Calculated properties

When GaSb is calculated with hybrid DFT (HSE06), the calculated direct band gap is 0.807 eV. Experiment gives it a band gap of 0.81 eV (zincblende, 4 K).